Within r²SCAN+rVV10, InTe in R3m, rhombohedral is found to have a cell volume per atom of 36 Å³/atom. Experiment gives InTe (Fm-3m) a volume of 29.22 Å³/atom (diffraction).
Within GW (G0W0@PBE), Ga2AlAs2Sb in I-4m2 is found to have a calculated direct band gap of 0.849 eV.